Simulation summary

Crystal, Symmetry, System, Method, Remark, Highest optical phonon frequency at Γ [cm⁻¹], lab value
B2 ScAl, Pm-3m, -0.5% biaxial strain in the (001) plane, PBEsol, without LO-TO splitting, 292, -
SnScSe2I, "I-4m2, tetragonal", "uniaxially strained by +3% along [001], zero transverse strain", PBE, without LO-TO splitting, 236, -
AlGaIn2O6, "P-6m2, hexagonal", +2% (0001) biaxial strain, PBE, without LO-TO splitting, 707, -
CdCa2Sb, "Amm2, orthorhombic", -, PET-OMAD-S (machine-learned potential), without LO-TO splitting, 171, -
InTe, "I4/mcm, tetragonal", -, r2SCAN, without LO-TO splitting, 187, -
layered hexagonal AlN, P63/mmc, -, PBE, without LO-TO splitting, 679, "AlN (F-43m): highest zone-centre phonon = 646 cm⁻¹ (film, infrared spectroscopic ellipsometry)"
CdGeNAs, "P3m1, trigonal", -, PET-OMat-S (machine-learned potential), without LO-TO splitting, 657, -
LiInO2, I41/amd, -2.4% biaxial strain in the (001) plane, PBE+D3, without LO-TO splitting, 616, -
SnSiO4, "Cmmm, orthorhombic", shear strain of +4.5% between the [001] and [010] directions, LDA, without LO-TO splitting, 849, -
B20 CoGe, "P2_13, cubic", under 2 GPa pressure, LDA, without LO-TO splitting, 309, -
NbSiAs, "P4/nmm, tetragonal", -, PBE, without LO-TO splitting, 405, -
ZrHfN2I2, -, atomically thin sheet, LDA, without LO-TO splitting, 655, -
RuHfSr2O6, "P4/mmm, tetragonal", -, SevenNet-l3i5 (machine-learned potential), without LO-TO splitting, 767, -
Pb2Cd4S3Se3, "P3m1, trigonal", -, PET-OMat-S (machine-learned potential), without LO-TO splitting, 264, -
AgHf2, "I4/mmm, tetragonal", -, SevenNet-l3i5 (machine-learned potential), without LO-TO splitting, 147, -
Al6PAs2Sb3, "P3m1, trigonal", +1.5% (0001) biaxial strain, PBEsol, without LO-TO splitting, 417, -
HgLi3, "Fm-3m, cubic", -, PBE+D3(BJ), without LO-TO splitting, 381, -
GaInN2, "P3m1, trigonal", -, LDA, without LO-TO splitting, 668, -
Pd2AgAu, Fm-3m, -, PBEsol, without LO-TO splitting, 185, -
antiperovskite Sc3InN, Pm-3m, -3% biaxial strain in the (001) plane, PBEsol, without LO-TO splitting, 571, -
InAg3, "Pm-3m, cubic", fixed Mg3In cell, PET-MAD-S 1.6 (machine-learned potential), without LO-TO splitting, 85, -
Zn2BeSSe2, "P3m1, trigonal", -, r2SCAN, without LO-TO splitting, 533, -
SnSSe, "P6_3mc, hexagonal", -1.5% (0001) biaxial strain, PBE+D3, without LO-TO splitting, 323, -
Ga3InTe2Se2, "P3m1, trigonal", -, vdW-DF-cx, without LO-TO splitting, 286, -